First-principles data

Within PET-OMAD-S (machine-learned potential), hexagonal InGaO₃ (+2% biaxial strain in (0001), no Poisson relaxation) is found to have a strain-induced change in total energy of 11.49 meV atom⁻¹ and a half-trace of the in-plane stress tensor (compression negative) of 7.563 GPa. InTe₂ (P-3m1) (-2% (001) biaxial strain) was studied in PBE, where its density of electronic states g(E) within roughly 0.2 eV on either side of the Fermi level equals 0.598 states/eV per atom, its strain-induced change in total energy equals 5.130 meV atom⁻¹ and its half-trace of the in-plane stress tensor (compression negative) equals -1.272 GPa. SrTiO₃ (P4mm) was studied in PBEsol, where its atomic volume equals 11.9 A^3/atom. Experimentally, SrTiO3 (Pm-3m) has a volume of 11.91 Å³/atom (diffraction). MnP-type NiSi was studied in PBE, where its atomic volume equals 12.3 A^3/atom. In the lab, NiSi (Pnma) shows a volume of 12.15 Å³/atom (diffraction). wurtzite InSb was studied in revPBE+D3(BJ), where its theoretical VBM–CBM gap equals 0.00 eV. Experimentally, InSb (cubic, F-43m) has a band gap of 0.18 eV (300 K). CuCoS₂ (R-3m) was studied in PET-OMat-S (machine-learned potential), where its formation energy per atom equals -0.17 eV/atom. Within LDA, PdZn₃ (P-6m2) (cell parameters taken from PdAg₃) is found to have a Hill shear modulus of 28.03 GPa, a polycrystalline Young's modulus (Hill) of 70.18 GPa, a stiffness matrix element C11 of 115.7 GPa, a stiffness matrix element C12 of 45.42 GPa, a stiffness matrix element C13 of 25.51 GPa and a stiffness matrix element C33 of 48.64 GPa. Within PBE, ScTaO4 (P21/c) (-3.6% biaxial strain in the (001) plane, other dimensions held) is found to have a mean NN distance of 1.934 Å, a distance from scandium to the closest atom in its first coordination shell of 1.993 Å and a longest center-to-vertex distance in the Sc coordination polyhedron of 2.194 Å. Within PBE, GeSiN2O (P21) (+1% biaxial strain in the (100) plane) is found to have a unit-cell parameter a of 5.389 Å, a b-axis lattice constant of 5.077 Å, a c of 5.483 Å, a mass per unit volume of 3.593 g/cm3, a mean NN distance of 1.710 Å and a distance from oxygen to the closest atom in its first coordination shell of 1.642 Å. cubic BaTiO₃ (-2.4% (001) biaxial strain) was studied in rSCAN, where its electron effective mass m* equals 0.61 m0. As measured, unstrained BaTiO3 (P4mm) has an electron mass of 6.5 m_e. HfTi5N6 (P-6m2) (on the lattice of HfZr5N6) was studied in AM05, where its density of electronic states g(E) within roughly 0.4 eV on either side of the Fermi level equals 0.482 states/eV per atom. NaNb₄O₅F (P4/mmm) (+2% (001) biaxial strain) was studied in SCAN, where its theoretical VBM–CBM gap equals 0.00 eV. Pb2Hg3S4Se (Imm2) was studied in PBEsol, where its formation energy per atom equals -0.20 eV/atom. 3R-WS2 (R3m) (at 1.5 GPa) was studied in LDA (VWN), where its theoretical minimum direct energy gap equals 1.946 eV. Measurements on WS2 (3R, R3m) at ambient pressure find a smallest direct gap of 2.06 eV (77 K, A exciton transition energy, exciton binding not added). SnO2 (I-42d) was studied in PBEsol, where its formation energy per atom equals -1.35 eV/atom. Experimentally, SnO2 (P42/mnm) has a formation enthalpy of -582.96 kJ/mol. Within PW91, BiPTa2O4Te4 (Cm) (remark: doubtful: it includes the strain energy of another functional's geometry) is found to have a formation energy per atom of -1.11 eV/atom. Cs (Im-3m) (-3% (111) biaxial strain) was studied in LDA, where its density of electronic states g(E) within roughly 0.2 eV on either side of the Fermi level equals 1.264 states/eV per atom and its average Fermi velocity equals 5.266 10⁵ m/s. Within PBE0, cubic Mg₂Sn is found to have a theoretical VBM–CBM gap of 0.78 eV. As measured, it has a band gap of 0.21 eV (antifluorite, 298 K). GaAl₃N₄ (P-4m2) (-2.4% (110) biaxial strain) was studied in PBEsol, where its strain-induced change in total energy equals 11.25 meV atom⁻¹ and its half-trace of the in-plane stress tensor (compression negative) equals -7.185 GPa. Within LDA, Ba₂BiTaO₆ (I4/m) (remark: without LO-TO splitting) is found to have an ω_max(Γ) of 783 cm-1. Within r²SCAN+D3(BJ), WSeTe (P-3m1) (+1% (0001) biaxial strain) is found to have an atomic volume of 23.3 A^3/atom. CaLa₂NbO₆ (P2₁/c) was studied in MACE-MPA-0 (machine-learned potential), where its atomic volume equals 14.4 A^3/atom. InGaAlP₃ (P3m1) was studied in PET-OMat-S (machine-learned potential) (remark: without LO-TO splitting), where its ω_max(Γ) equals 423 cm-1. Within SevenNet-l3i5 (machine-learned potential), HfGeZr2Se8 (P-42m) is found to have an atomic volume of 24.0 A^3/atom.